First-principles data

At the rigid-ion Morse (force field) level, Ba2SrTi3O9 (Amm2) (remark: doubtful) shows a mean atomic volume of 12.6 Å³/atom. According to r²SCAN, Zr5AgSn3 (P63/mcm) has a mean atomic volume of 21.8 Å³/atom. According to GGA-PBEsol, rutile SnO2 (P42/mnm) has a mean atomic volume of 12.2 Å³/atom. Experiment gives SnO2 (P42/mnm) a volume of 11.91 Å³/atom (diffraction). At the MACE-MPA-0 (machine-learned potential) level, GeSi2O6 (C222) (+1.6% uniaxial strain parallel to [100]) shows a mean atomic volume of 14.9 Å³/atom. At the GFN1-xTB (tight binding) level, Ga4SbAs3 (P-43m) (-1.5% uniaxial strain parallel to [110]) shows a mean atomic volume of 25.2 Å³/atom. At the GGA-PBE level, IrNiSi2 (Pmn2_1) shows a mean atomic volume of 13.6 Å³/atom. According to PET-OMat-S (machine-learned potential), FeCoPtNi (Pmmm) (-1% biaxial strain in the (001) plane) has a mean atomic volume of 12.3 Å³/atom. According to DFT-LDA, Pb2TiSnO6 (P4mm) (-1.2% uniaxial strain parallel to [001]) has a mean atomic volume of 12.7 Å³/atom. At the GGA-PBEsol level, cubic strontium titanate (Pm-3m) shows a mean atomic volume of 11.8 Å³/atom. Measurements on SrTiO3 (Pm-3m) find a volume of 11.91 Å³/atom (diffraction). At the SevenNet-l3i5 (machine-learned potential) level, ReSeO6 (P6/mmm) (under an applied pressure of 3 GPa) shows a mean atomic volume of 13.8 Å³/atom. At the GGA-PBEsol level, Be (P63/mmc) shows a mean atomic volume of 7.9 Å³/atom. Experimentally, it has a volume of 8.11 Å³/atom (diffraction). According to GGA-PBE, NiRhAsBi (P3m1) has a mean atomic volume of 18.2 Å³/atom. At the GGA-PBEsol level, InBAs2 (P3m1) shows a mean atomic volume of 20.2 Å³/atom. According to DFT-LDA, NaHNb2O6 (R3) has a mean atomic volume of 11.4 Å³/atom. At the PET-OMat-S (machine-learned potential) level, VNiSi (F-43m) shows a mean atomic volume of 13.6 Å³/atom. According to GFN1-xTB (tight binding), SnSi4 (R-3m) ((10-10)-plane biaxial strain: -2.4%) has a mean atomic volume of 23.0 Å³/atom. At the EAM (force field) level, hexagonal close-packed tantalum (remark: doubtful: it relaxed to a cell whose proportions differ from the given one's by over 8%) shows a mean atomic volume of 17.7 Å³/atom. Experimentally, Ta (P-421m) has a volume of 18.34 Å³/atom (diffraction). According to SevenNet-0 (machine-learned potential), InAlN2 (P3m1) ((0001)-plane biaxial strain: -0.75%) has a mean atomic volume of 13.2 Å³/atom. At the PBE+U level, GdAgMnO4 (P4/nmm) shows a mean atomic volume of 12.7 Å³/atom. According to PET-OMAD-S (machine-learned potential), GaInAs2 (C2/m) has a mean atomic volume of 20.6 Å³/atom. At the PET-MAD-S 1.6 (machine-learned potential) level, ScBAs2 (Cm) ((001)-plane biaxial strain: +1.5%) shows a mean atomic volume of 17.9 Å³/atom. At the PET-OMat-S (machine-learned potential) level, Heusler Ni2MnSn (Fm-3m) shows a mean atomic volume of 13.8 Å³/atom. In the lab, it shows a volume of 13.91 Å³/atom (diffraction). According to MACE-MPA-0 (machine-learned potential), NbWV2O8 (Pmmm) has a mean atomic volume of 11.6 Å³/atom. According to non-SCC DFTB (tight binding), SiO2 (P6222) (+1% uniaxial strain along [1-100]) has a mean atomic volume of 13.1 Å³/atom. When unstrained SiO2 (P6222) is measured, the volume is 13.23 Å³/atom (diffraction).